First-principles data

## ordered Sc<sub>0.25</sub>Al<sub>0.75</sub>N (space group Cm)
r²SCAN results
shear modulus: 90.0 GPa
Young's modulus: 233 GPa
transverse contraction ratio: 0.29
density: 3.33 g/cm3
hydrostatic bulk modulus: 185 GPa
A<sub>U</sub>: 0.15

## YbB12 (space group Fm-3m)
r²SCAN results
V/N: 8.0 Å3/atom
measured: volume = 7.98 Å³/atom (120 K, diffraction)

## ordered Hg<sub>0.5</sub>Cd<sub>0.5</sub>Cl (space group R-3m)
r2SCAN+rVV10 results
closest Cd–Cl contact distance: 2.62 angstrom
closest Hg–Cl contact distance: 3.57 angstrom

## B10 Ba4 Cl1 F2 Na1 O18 (space group P2<sub>1</sub>/c)
r²SCAN results
elastic stiffness constant C<sub>11</sub>: 160 GPa
elastic stiffness constant C<sub>12</sub>: 37.6 GPa
elastic stiffness constant C<sub>13</sub>: 53.0 GPa
elastic stiffness constant C<sub>22</sub>: 129 GPa
elastic stiffness constant C<sub>23</sub>: 42.5 GPa
elastic stiffness constant C<sub>33</sub>: 164 GPa

## Al1 Ir4 (space group I4/m)
r²SCAN results
elastic stiffness constant C<sub>16</sub>: -35.4 GPa

## C4H12BN (space group P-1)
r2SCAN+rVV10 results
shear modulus: 6.0 GPa
Young's modulus: 15.4 GPa
transverse contraction ratio: 0.28
density: 1.09 g/cm3
hydrostatic bulk modulus: 11.0 GPa
A<sub>U</sub>: 1.8

## As2 Gd2 O2 V1 Zn1 (space group P-4m2)
r²SCAN results
formation energy from the elements: -1.99 eV/atom

## Co1 Mn1 O6 Sc2 (space group P2<sub>1</sub>/c)
r2SCAN+U results
B<sub>0</sub>: 189 GPa

## tungsten tetrabromide oxide (space group I4/m)
HSE06 results
calculated smallest valence-to-conduction band separation at the same k-point: 1.72 eV
calculated energy gap including spin-orbit interaction: 1.42 eV
calculated E<sub>g</sub>^dir (with SOC): 1.42 eV

## C<sub>9</sub>H<sub>18</sub>N<sub>4</sub>O<sub>5</sub> (space group P2<sub>1</sub>)
r2SCAN with spin–orbit coupling results
spin-splitting energy ΔE (VB): 0.00 meV
SOC-induced conduction-band spin splitting: 0.00 meV

## Nd7 Pt3 (space group P6<sub>3</sub>mc)
r²SCAN results
V/N: 29.0 Å3/atom

## Ca2AlNbO6 (space group P21/c)
GW (G₀W₀@r2SCAN) results
calculated smallest valence-to-conduction band separation at the same k-point: 5.79 eV
quasiparticle residue at the top of the valence band: 0.76
spectral weight of the quasiparticle peak at the CBM: 0.80
calculated energy gap including spin-orbit interaction: 5.72 eV
calculated E<sub>g</sub>^dir (with SOC): 5.77 eV